Computed values

[PBEsol] orthorhombic LaYbO3 (Pnma): computed energy gap = 0.0 eV
[HSE06] AuNi3Sn3 (Cm), (010) face, 10.0 Å film: computed energy gap = 0.0 eV
[HISS+SOC] SnGeBi2Se5 (Cm), (010) surface, 11.6 Å film: computed energy gap = 1.1 eV
[HSE06] Sc3As2Se (Immm), (100) face, 7.6 Å film: computed energy gap = 0.0 eV
[HISS] NbVO5 (P2_1/m), (010) face, 9.2 Å film: computed energy gap = 3.9 eV
[HSE06+D3(BJ)] Hf4Se5Te3 (Pm), ultrathin sheet, 1 layer: computed energy gap = 0.5 eV
[HISS] Ag2HgSnS3Te (Cm), (010) face, 8.2 Å film: computed energy gap = 2.5 eV
[HSE12] BiIn3Se6 (P21/m), (010) surface, 4.1 Å film: computed energy gap = 2.6 eV
[r2SCAN] SrMgIn3 (I-4m2), (100) face, 4.7 Å film: computed energy gap = 0.0 eV
[AM05] CaRuP (P4/nmm): computed energy gap = 0.0 eV
[PBEsol] Sn4As3Se (Cmmm): computed energy gap = 0.0 eV
[HISS] LuSeO3F (P2_1/m), (010) face, 13.8 Å film: computed energy gap = 6.1 eV
[HSE06] LaPdAs (P6_3/mmc): computed energy gap = 0.0 eV
[HSE03] Ti4Ru (R-3m), (10-10) face, 5.1 Å film: computed energy gap = 0.0 eV
[HSE06] CaCu4Zn2 (I4/mmm), (101) face, 3.9 Å film: computed energy gap = 0.0 eV
[HISS] HfN (P6_3/mmc): computed energy gap = 0.0 eV; vs measured: HfN (Fm-3m): band gap = 0 eV (a metal, no gap)
[HSE06] Hf3NbCN2 (I4mm), (100) surface, 6.7 Å film: computed energy gap = 0.0 eV
[r2SCAN] Cu2ZrS3 (C2/m), (001) face, 12.8 Å film: computed energy gap = 0.6 eV
[HSEsol] Sb3AsS6 (P2_1/m), ultrathin sheet, 1 layer: computed energy gap = 1.5 eV
[HSE06] TiPdNiSn (F-43m), (110) face, 6.6 Å film: computed energy gap = 0.0 eV
[r2SCAN+D3(BJ)+SOC] Sc4Zr5 (I4/mmm), (101) face, 8.1 Å film: computed energy gap = 0.0 eV
[HISS] L21 TiCu2Al, (110) face, 8.4 Å film: computed energy gap = 0.0 eV
[LDA] HfTiPt3 (Cmcm): computed energy gap = 0.0 eV
[HSE06] Mg3CuAl3Ge2 (P-62m): computed energy gap = 0.0 eV